When hexagonal Ni₆PGa₂ in #189 is calculated with DFT (PBEsol), the volume is 11.3 Å³/atom.
We ran SevenNet-l3i5 (machine-learned potential) on paraelectric TaLiO₃ and found that its volume is 11.0 Å³/atom. Experiment gives TaLiO3 (R3c) a volume of 10.57 Å³/atom (293 K, diffraction).
We ran DFT-LDA on orthorhombic ZnCd₃SeS₃ in #25 and found that its volume is 23.6 Å³/atom.
We ran PET-MAD-S 1.6 (machine-learned potential) on HgZnSe2 in P3m1 and found that its volume is 26.1 Å³/atom.
When La8O8TeSSe2 in C2/m is calculated with DFT (PBEsol), the volume is 20.4 Å³/atom.
We ran PET-MAD-S 1.6 (machine-learned potential) on Y2ScInN4 in R3m and found that its volume is 13.3 Å³/atom.
When cubic TiZrCa₂O₆ in #225 is calculated with rigid-ion Morse (force field), the volume is 12.6 Å³/atom.
We ran DFT (PBEsol) on monoclinic CdZn₃Mg₂O₆ in #8 and found that its volume is 12.5 Å³/atom.